Fe₂AgAl₃ (P4/mmm)
functional: PBEsol
mean density of states in a window of roughly ±0.2 eV centred on E_F: 0.774 states/eV per atom
spin polarization near the Fermi level: -50.53 %
Hill-averaged shear modulus G_H: 73.65 GPa
Young's modulus (Voigt–Reuss–Hill average): 189.8 GPa
second-order elastic constant C11: 252.5 GPa
second-order elastic constant C12: 118.7 GPa

InGaSTe (R3m)
functional: LDA
CBM effective mass: 0.12 m0

MgZr3Pt2 (P4/mmm)
functional: r2SCAN
second-order elastic constant C33: 148.1 GPa
second-order elastic constant C44: 36.42 GPa
Poisson's ratio ν_H in the Hill approximation: 0.379
polycrystalline P-wave velocity: 4.168 km s⁻¹
polycrystalline shear wave velocity: 1.839 km s⁻¹
Debye temperature Θ_D from the average sound velocity: 230.2 K

Ta₂MoSe₄Te₂ (P3m1)
functional: HSE06
theoretical bandgap energy: 0.00 eV

Cr3Se4 (P-1), +3% biaxial strain in the (001) plane
functional: HISS
total magnetic moment per atom: 0.00 μB per atom

In6Al2O (Fm-3m)
functional: PBEsol
cell volume per atom: 22.2 Å^3/atom

C₇H₉NO₂S (P1), pressurized to 2 GPa
functional: HSE06+D3
theoretical minimum direct band gap: 5.005 eV

Cu₂Se (Cmcm)
functional: LDA
mean density of states in a window of roughly ±0.2 eV centred on E_F: 0.072 states/eV per atom

Co2B (I4/mcm), at 2.5 GPa
functional: MACE-MPA-0 (machine-learned potential)
cell volume per atom: 8.5 Å^3/atom
experiment: Co2B (I4/mcm) at ambient pressure: volume = 8.85 Å³/atom (diffraction)

Sc6AsN5 (P31m), -0.5% biaxial strain in the (0001) plane
functional: SOGGA
strain energy: 0.162 meV per atom
mean in-plane normal stress in the tension-positive convention: -0.371 GPa

AgTlO₂ (R3̄m)
functional: r2SCAN
cell volume per atom: 16.3 Å^3/atom

In₅Sb₃S₃ (Pmm2)
functional: r2SCAN
D_calc: 4.698 g cm⁻³
mean distance to the closest neighbouring atom: 2.581 Å
lattice parameter a: 4.395 Å
length of lattice vector b: 13.12 Å
unit-cell parameter c: 6.350 Å
Sb-site bond length averaged over the 4 nearest neighbours: 2.804 Å

PbCdSSe (R3̄m)
functional: PET-MAD-S 1.6 (machine-learned potential)
formation energy per atom: -0.68 eV atom⁻¹

C₇H₁₀NO₅P (P1̄)
functional: N12
CBM effective mass: 2.99 m0

Mo₅Ni₂ (C2/m), pressurized to 6 GPa
functional: HSE06
mean density of states in a window of roughly ±0.2 eV centred on E_F: 0.525 states/eV per atom

Mg₂PdAl (P4/mmm), uniaxial ε_[100] = -3.6%, ε_⊥ = 0
functional: LDA
mean density of states in a window of roughly ±0.2 eV centred on E_F: 0.335 states/eV per atom
average Fermi velocity: 9.182 10⁵ m/s
strain energy: 7.268 meV per atom
uniaxial stress (+ tensile, − compressive): -3.921 GPa

V2CrMo3Mn6 (I4mm), at 4.5 GPa
functional: PBEsol
mean density of states in a window of roughly ±0.4 eV centred on E_F: 1.065 states/eV per atom

AgCuSnTe₃ (P2₁/m), -0.8% uniaxial deformation along [100]
functional: HSE06
mean density of states in a window of roughly ±0.4 eV centred on E_F: 0.358 states/eV per atom

La₄Au₃Pb (Pmm2)
functional: PBEsol
remark: without LO-TO splitting
highest-frequency Γ mode without LO–TO splitting: 137 cm⁻¹

TiNbV₂N₄ (P4/mmm)
functional: PET-OMat-S (machine-learned potential)
bulk elastic modulus: 278 GPa

YScTl₂Te₄ (P2/m)
functional: vdW-DF-cx
remark: doubtful: the gap is so narrow that the bands may be crossed or inverted
theoretical bandgap energy: 0.14 eV

La2InO2 (I4/mmm), -0.8% biaxial strain in the (001) plane
functional: r2SCAN+SOC
cell volume per atom: 24.3 Å^3/atom

HfRh₄In₂Si (P4/mmm)
functional: rMS-RPBEl
mean density of states in a window of roughly ±0.2 eV centred on E_F: 0.457 states/eV per atom

NiPtTe₁₀ (C2/m), -2% biaxial strain parallel to (001)
functional: PBEsol
theoretical bandgap energy: 0.00 eV

YTlSe₂ (R3̄m)
functional: HSE06
theoretical minimum direct band gap: 2.622 eV

Cd2ZnSb2 (P3m1)
functional: PET-MAD-S 1.6 (machine-learned potential)
frequency of the lowest Γ-point optical mode (negative values denote imaginary frequencies): 41.37 cm⁻¹

CaCrO₄ (Imma)
functional: PBEsol
m_h* (harmonic average over directions): 2.627 m0
median energy of optical transitions: 5.832 eV

CoAl6 (R-3m), spins ferromagnetic
functional: r2SCAN
remark: doubtful: it includes the strain energy of another functional's geometry
formation energy per atom: -0.07 eV atom⁻¹

tetragonal CaTiO₃ perovskite
functional: HSE06
theoretical minimum direct band gap: 3.837 eV
experiment: CaTiO3 (orthorhombic perovskite, Pnma): smallest direct gap = 3.5 eV (Gamma-Gamma, approximate)

Ta₂W₅ (C2/m)
functional: SevenNet-0 (machine-learned potential)
bulk elastic modulus: 294 GPa

TaSi₃C₄ (Amm2), pressurized to 6 GPa
functional: M06-SX
mean density of states in a window of roughly ±0.2 eV centred on E_F: 0.165 states/eV per atom

Sc₂ZnSb₄ (P4̄m2), +1.6% biaxial strain parallel to (001)
functional: LAK
remark: doubtful: the k-mesh, or the interpolation on it, may be too coarse
mean density of states in a window of roughly ±0.2 eV centred on E_F: 0.318 states/eV per atom